Calculated properties

HfTiTaFe [Fmmm, no. 69] | GGA-PBEsol (remark: doubtful: it relaxed to a cell whose proportions differ from the given one's by over 8%) | volume per atom: 16.0 Å³/atom
Ta2VIr3Rh3Co3 [P-1] | GGA-PBEsol | volume per atom: 13.2 Å³/atom
In$_{2}$Ga$_{2}$Al$_{2}$PN$_{5}$ [C2, no. 5] | GGA-PBEsol | volume per atom: 13.6 Å³/atom
CoPtNiAl [R3m, no. 160] | EAM (force field) (remark: doubtful: it relaxed to a cell whose proportions differ from the given one's by over 8%) | volume per atom: 13.1 Å³/atom
MnFe$_{3}$Te$_{4}$ [P$\bar{4}$3m, no. 215] | r2SCAN meta-GGA (remark: not the ground state; doubtful) | volume per atom: 26.3 Å³/atom
BiSbSeTe$_{2}$ [Cm, no. 8] | PET-OMat-S+D3(BJ) (machine-learned potential) | volume per atom: 31.1 Å³/atom
Pd$_{2}$B [Pnnm, no. 58] | GGA-PBEsol | volume per atom: 12.4 Å³/atom [lab value: volume = 12.47 Å³/atom (diffraction)]
γ-CsPbI3 [Pnma] | r2SCAN meta-GGA | volume per atom: 46.6 Å³/atom [lab value: volume = 47.46 Å³/atom (295 K, diffraction)]
SrO$_{4}$Cl$_{2}$ [Ccce, no. 68] | SevenNet-l3i5+D3(BJ) (machine-learned potential) | volume per atom: 15.8 Å³/atom [lab value: volume = 16.28 Å³/atom (293 K, diffraction)]
SeO$_{3}$ [P6$_{3}$22, no. 182] | GGA-PBEsol | volume per atom: 9.3 Å³/atom [lab value: SeO3 (P-421c): volume = 15.32 Å³/atom (diffraction)]
La5ScAs2S [Cm] | r2SCAN+rVV10 | volume per atom: 28.6 Å³/atom
K$_{2}$TlCl$_{3}$ [Immm, no. 71] | r2SCAN+SOC | volume per atom: 31.8 Å³/atom